Calculated properties

CoLi$_2$O$_6$Si$_2$ (C2/c) was studied in PBE+U, where its formation energy per atom equals -2.68 eV/atom. Within r²SCAN, Ni2H (R-3m) (spins ferromagnetic) (remark: doubtful) is found to have an electronic density of states near the Fermi level (within about 0.4 eV) of 0.947 states/eV per atom and a spin polarization near E$_F$ of -61.24 %. HfTiNi2Sn2 (Pmn21) (+4.5% biaxial strain in the (100) plane) was studied in PET-MAD-S 1.6 (machine-learned potential) (remark: without LO-TO splitting), where its maximum zone-center phonon frequency (no LO-TO splitting) equals 236 cm-1. N$_3$Nb$_2$Ti (P$\bar{3}$m1) was studied in GGA-PBEsol (remark: doubtful: the k-mesh, or the interpolation on it, may be too coarse), where its electronic density of states near the Fermi level (within about 0.2 eV) equals 0.466 states/eV per atom. CsLi2CuO2 (I4/mmm) was studied in GGA-PBEsol, where its volumetric mass density equals 4.749 g/cc, its mean NN distance equals 2.126 Å, its a equals 4.157 Å, its cell parameter along the c axis equals 9.808 Å and its mean bond length between the Cs site and its 13 nearest neighbours equals 3.109 Å. A free-standing 2D crystal of Hf$_2$S$_3$Se$_3$Zr (+0.5% uniaxial strain along the shortest lattice vector) was studied in GGA-PBEsol, where its ionisation energy equals 5.79 eV. Within r²SCAN, AlCu (P4/mmm) (biaxial ε$_∥$ = -1%, (110) plane) is found to have a volume per atom of 12.8 A^3/atom. In experiments on unstrained AlCu (C2/m), the volume is 14.03 Å³/atom (diffraction). ordered Cs$_{0.5}$Na$_{0.5}$F (P4/mmm) was studied in GGA-PBEsol, where its volume per atom equals 21.7 A^3/atom. paraelectric LiNbO$_3$ was studied in GLLB-SC, where its computed lowest direct bandgap equals 4.924 eV. As measured, LiNbO3 (R3c) has a smallest direct gap of 4.3 eV (single crystal, 298 K, direct transition). Ga$_2$InN$_3$ (Cmc2$_1$) ([100] axis strained uniaxially by -1.5%) was studied in PET-OMAD-S (machine-learned potential), where its E$_{strain}$ equals 2.040 meV per atom and its uniaxial stress (tension positive) equals -3.433 GPa. Co$_6$Fe$_7$Ni (P2/m) (biaxial ε$_∥$ = +0.5%, (001) plane) was studied in MEAM (force field), where its E$_{strain}$ equals 0.378 meV per atom and its average in-plane stress (σ$_{xx}$ + σ$_{yy}$)/2 (tensile > 0) equals 1.053 GPa. LiO$_6$RbTa$_2$ (R32) was studied in GGA-PBEsol, where its computed lowest direct bandgap equals 2.300 eV. bcc Fe (Im$\bar{3}$m) was studied in RPBE, where its volume per atom equals 11.8 A^3/atom. In experiments on Fe (Im-3m), the volume is 11.77 Å³/atom (300 K, diffraction). Within PBEsol0, thortveitite-type O$_7$Si$_2$Y$_2$ is found to have a computed lowest direct bandgap of 7.133 eV. Al$_5$W$_3$ (Pmmm) (lattice fixed to that of Ta$_3$Al$_5$) was studied in LAK, where its electronic density of states near the Fermi level (within about 0.2 eV) equals 0.634 states/eV per atom. C$_3$GeSi$_3$Sn (P3m1) (uniaxially strained by +1.6% along [11$\bar{2}$0], zero transverse strain) was studied in LDA, where its electronic density of states near the Fermi level (within about 0.2 eV) equals 0.124 states/eV per atom. Within PET-OMat-S (machine-learned potential), Ba$_2$S$_6$TiV (P$\bar{3}$m1) (biaxial ε$_∥$ = +2.25%, (0001) plane) is found to have a volume per atom of 23.6 A^3/atom. Within GGA-PBE, Sr2ZrTiO6 (Pmm2) is found to have a formation energy per atom of -3.18 eV/atom. A free-standing 2D crystal of GaTe (in-plane strain: +1.5%, biaxial) was studied in r²SCAN, where its ionisation energy equals 5.46 eV. Within GGA-PBEsol, HfO$_6$Pb$_2$Ti (Pmm2) (biaxial ε$_∥$ = -0.5%, (100) plane) is found to have an a of 4.029 Å, a length of lattice vector b of 7.896 Å, a cell parameter along the c axis of 4.158 Å, a volumetric mass density of 9.248 g/cc, a mean NN distance of 2.040 Å and a minimum distance from Pb to its nearest neighbors of 2.486 Å. S$_3$Se$_3$Ti$_2$Zr (P3m1) ([1$\bar{1}$00] axis strained uniaxially by +3%) was studied in rev-vdW-DF2, where its volume per atom equals 21.5 A^3/atom. Within GGA-PBEsol, GeSiO4 (P-421m) (+1% biaxial strain in the (001) plane) is found to have a directional harmonic mean hole mass ⟨1/m$_h$*⟩⁻¹ of 1.302 mₑ, an E$_{strain}$ of 1.993 meV per atom and an average in-plane stress (σ$_{xx}$ + σ$_{yy}$)/2 (tensile > 0) of 4.095 GPa. Within LAK, SnGeSi4 (Cm) (remark: doubtful: it includes the strain energy of another functional's geometry) is found to have a formation energy per atom of 0.23 eV/atom. Within GGA-PBE, Ag$_7$InO$_4$ (C2/m) is found to have a compression modulus of 55 GPa.